Calculated properties

Compound	Symmetry	Case	Theory	Remark	Maximum spin magnetic moment on a single atom [μB]	observed
Mn2CrO4	C2/c	-	DFT-LDA	-	4.534	-
N15OSi12	P1, triclinic	-	DFT (PBEsol)	-	0.258	-
CNa2SSr2	P-6, hexagonal	arsenic replacing sulfur (As_S) (site 2 of 3), 1 in 6	RPBE+D3	-	0.089	-
ZnCr2O4	I41/amd	-	r2SCAN+rVV10	-	2.403	-
FeMoPt2Sn2	R3m, rhombohedral	-	DFT (PBE)	-	3.186	-
InGaCuO4	R3m	-	DFT (PBE)	-	0.625	-
AlGaInO6Y	R3, rhombohedral	tin replacing indium (Sn_In), 1 in 4	DFT (PBE)	-	0.559	-
MnFeP2Te6	R3	sheet, 2 layers	HSEsol	-	4.063	-
TiRuO4	Cmmm	-	HSEsol	-	1.209	-
ordered AlP0.2Sb0.2As0.6	P1, triclinic	neutral missing aluminum atom (v_Al) (next to 2 As and 2 Sb), 30-atom cell	HSE06 hybrid DFT	-	0.128	-
ordered HfGe0.5Si0.5O4	I-4, tetragonal	niobium replacing hafnium (Nb_Hf) (site 1 of 2), 1 in 4	revPBE	-	0.796	-
HfTaTi2O8	Cmm2	-	DFT (PBE)	-	0.473	-
Ba2NbO6Ru	P4/mmm, tetragonal	-	HSE06 hybrid DFT	-	0.817	-
Ag2Cl6Re	R-3, rhombohedral	-	r2SCAN+rVV10	-	2.447	-
AlGa2N3	P3m1, trigonal	neutral missing aluminum atom (v_Al), 24-atom cell	DFT (PBE)	-	0.488	-
KO3Cl phase II	R3m	Ba substituting for K, 1 in 7	DFT (PBE)	-	0.173	-
ordered Mg0.75Zn0.25O	Pm-3m, cubic	neutral missing magnesium atom (v_Mg), 32-atom cell	PBE+D3(BJ)+U	-	0.131	-
TaVO5	Pnma	neutral V vacancy, 28-atom cell	r2SCAN meta-GGA	doubtful: the cell, or its vacuum, may be too small for this result	0.821	-
CeH4La	R-3m, rhombohedral	-	DFT (PBE)	-	0.709	-
ordered ZnSe0.5Te0.5	R3m, rhombohedral	bismuth replacing selenium (Bi_Se), 14.3% Bi	mBJ	-	0.304	-
ordered InGa0.5Al0.5O3	R3, rhombohedral	neutral missing aluminum atom (v_Al), 40-atom cell	DFT (PBE)	-	0.343	-
manganese thiochromite (MnCr2S4)	I4_1/amd, tetragonal	-	r2SCAN meta-GGA	-	4.276	MnCr2S4 (Fd-3m): ordered moment = 4.7 μB (powder, for Mn, 4.2 K, neutron diffraction)
Janus SSeSn	P3m1, trigonal	antimony replacing selenium (Sb_Se), under +0.75% of biaxial strain in the (0001) plane, 1 in 9	HSE03	-	0.268	-
cubic potassium manganese fluoride	-	-	PBEsol+U	-	4.662	ordered moment = 5 μB (perovskite, for Mn)
HfVO4	-	(010) film, about 13 Å thick ({110} on the underlying tetragonal axes), with S for the outermost O	HSE06 hybrid DFT	-	0.965	-
rhombohedral BaTiO3	R3m	Fe substituting for Ti, 1 in 7	DFT (PBEsol)	-	1.688	-
1T-CrTe2	P-3m1	sheet, 1 layer	HSE06 hybrid DFT	-	3.196	-
Ba2O6SnTi	Amm2, orthorhombic	neutral missing barium atom (v_Ba), 30-atom cell	r2SCAN meta-GGA	-	0.169	-
beta-H2NiO2	-	-	rev-vdW-DF2	-	1.587	ordered moment = 2 μB (beta, brucite type, powder, for Ni, neutron diffraction)
spinel Ni2O4Zn	-	-	HSE06 hybrid DFT	-	1.143	-
Sr6GaN5	P63/mcm	neutral Sr vacancy, 24-atom cell	DFT (PBEsol)	-	0.309	-
NiGa2S4	C2/m	-	r2SCAN+rVV10	-	1.354	-